HgAg2SiO4 (space group I-4) was studied in HSE, where its calculated band gap equals 0.95 eV.
SrBi12Sc10HfO36 (space group P1) was studied in r²SCANh, where its calculated band gap equals 3.47 eV.
Ga3Na3Te2O12 (space group R-3c) was studied in HSE, where its calculated band gap equals 3.90 eV.
BeSb2 (space group C2/c) was studied in r²SCAN+rVV10, where its calculated band gap equals 0.29 eV.
cubic perovskite MgCsCl3 (space group Pm-3m) was studied in HSE, where its calculated band gap equals 5.63 eV. In experiments on MgCsCl3 (P63/mmc), the band gap is 8.5 eV.
Within r²SCAN, Ca4Li4Si2S5 (space group P-3m1) is found to have a calculated band gap of 0.65 eV.
Within r²SCAN, Ba2CaMoO6 (space group I4/m) is found to have a calculated band gap of 2.57 eV.
Nb3V5O20 (space group P4) was studied in DD-r²SCANH with spin-orbit coupling, where its calculated band gap equals 3.32 eV.